First-principles data

Within PET-OMAD-S (machine-learned potential), a 2D sheet of Re2SSe3 is found to have a ΔH_f of -0.30 eV per atom.

Within r2SCAN, tetragonal Ba6SiGeO10 (I-42m, tetragonal) is found to have a theoretical minimum direct band gap of 3.921 eV.

Within PBEsol, hexagonal Sc6CoTe2 (P-62m, hexagonal) (-0.5% uniaxial strain along [0001]) is found to have an atomic volume of 20.8 Å³/atom.

Within AM05, rhombohedral Mn2Se3 (R-3c, rhombohedral) (on the lattice of Mn2S3) is found to have a magnetization M of 0.00 Bohr magnetons per atom.

Bi2SSeTe (R3m) (+1% biaxial strain in the (0001) plane) was studied in SevenNet-l3i5+D3(BJ) (machine-learned potential), where its atomic volume equals 28.9 Å³/atom.

Within optB88-vdW, orthorhombic VWC2 (Pmm2, orthorhombic) (-3% biaxial strain in the (001) plane) is found to have an atomic volume of 9.6 Å³/atom.

α-tantalum metal (-1% biaxial strain in the (001) plane) was studied in r2SCAN, where its DOS within ~0.2 eV of E_F equals 1.269 states/eV per atom and its average v_F equals 6.107 10⁵ m/s.

Ag2Ga2SSe3 (P3m1) was studied in PBE+D3(BJ), where its ΔH_f equals -0.04 eV per atom.

Within MACE-MPA-0+D3(BJ) (machine-learned potential), trigonal HgCd7S6Te2 (P3m1, trigonal) (-1% biaxial strain in the (0001) plane) is found to have an E(ε) − E(0) of 1.257 meV atom⁻¹ and a mean in-plane stress σ_∥ (positive = tensile) of -0.732 GPa.

As measured, Sn3N4 (Fd-3m) has a band gap of 1.6 eV (powder, soft X-ray absorption and emission spectroscopy). Within PBE0@PBE, trigonal tin(IV) nitride (P31c, trigonal) is found to have a theoretical band-gap energy of 2.28 eV.

hexagonal TaWCo6 (P-6m2, hexagonal) was studied in r2SCAN, where its ΔH_f equals 0.02 eV per atom.

Within PBE, orthorhombic B3P2Sb (Imm2, orthorhombic) is found to have a polycrystalline transverse sound velocity of 5.389 km s⁻¹ and a Debye temperature from elastic wave velocities of 736.9 K.

Measurements on unstrained Ag5Zn8 (gamma-brass type (D8_2), I-43m) find a = 9.341 Å. Within PBEsol, gamma-Ag5Zn8 (+3% uniaxial strain along [111]) is found to have a unit cell dimension a of 9.260 Å, a crystal density of 8.897 g/cc, a mean nearest-neighbour distance of 2.631 Å, a min. Zn–1NN distance of 2.602 Å, a maximum distance from Zn to its first-shell neighbors of 3.036 Å and an average transverse strain of -0.989 %.

Within r2SCAN, orthorhombic LiInOTe (Pmm2, orthorhombic) (-2.25% biaxial strain in the (001) plane, other dimensions held) (remark: doubtful: it relaxed to a cell whose proportions differ from the given one's by over 8%) is found to have a DOS within ~0.2 eV of E_F of 0.186 states/eV per atom, an average v_F of 4.342 10⁵ m/s, an E(ε) − E(0) of 8.367 meV atom⁻¹ and a mean in-plane stress σ_∥ (positive = tensile) of -2.956 GPa.

Within PET-OMAD-S+D3(BJ) (machine-learned potential), trigonal WMoSe4 (P-3m1, trigonal) (+1.5% biaxial strain in the (0001) plane) is found to have an E(ε) − E(0) of 6.352 meV atom⁻¹ and a mean in-plane stress σ_∥ (positive = tensile) of 3.529 GPa.

hexagonal Ni8In3Bi (P-6m2, hexagonal) (at 6 GPa) was studied in PBE, where its atomic volume equals 13.9 Å³/atom.